First-principles data

compound  space group  case  observed  theory  atomic volume [Å³ per atom]
C6HfNb3Ta2  Cm  -3% biaxial strain in the (100) plane  -  DFT (PBEsol)  10.7
GeBi2Sb2I2  R-3m  -2.4% biaxial strain in the (0001) plane  -  rev-vdW-DF2  32.6
CdInO4Sc  R3m  at 5 GPa  -  DFT-LDA  12.8
beta-tin-type InSb  I-4m2  -  InSb (F-43m): volume = 33.98 Å³/atom (diffraction)  DFT (PBEsol)  26.7
GaAlSb2  P3m1  -  -  DFT (PBE)  30.3
MoReSe4  P-6m2  -  -  rev-vdW-DF2  20.3
Al4C5Zr2  R-3m  -1.5% biaxial strain in the (0001) plane  unstrained Al4C5Zr2 (R3m): volume = 11.86 Å³/atom (diffraction)  DFT (PBEsol)  11.6
Mo3N5Zr2  R-3m  -  -  DFT-LDA  10.4
CuPt-ordered GaP0.5As0.5  -  -2% uniaxial strain along [11-20]  -  PET-OMAD-S (machine-learned potential)  21.1
monoclinic AgS2Sb  C2/c  -0.75% uniaxial strain along [001]  unstrained AgS2Sb (C2/c): volume = 23.17 Å³/atom (diffraction)  r2SCAN meta-GGA  24.1
K2TeCl3Br3  R3m  -  -  PET-OMAD-S+D3(BJ) (machine-learned potential)  29.0
Sc2Si3N4O3  P-421m  -  -  MACE-MPA-0 (machine-learned potential)  11.4
CdMnSe2  R-3m  +1.5% uniaxial strain along [0001]  -  DFT (PBE)  21.9
anatase-type SnO2  I41/amd  -4.5% biaxial strain in the (100) plane  unstrained SnO2 (P42/mnm): volume = 11.92 Å³/atom (diffraction)  PET-OMAD-S (machine-learned potential)  12.9
cubic perovskite O3SrTi  -  -4.5% biaxial strain in the (111) plane  unstrained O3SrTi (Pm-3m): volume = 11.91 Å³/atom (diffraction)  PET-MAD-S 1.6 (machine-learned potential)  11.2
TiSiO4  I-4  -  -  rigid-ion Morse (force field)  20.0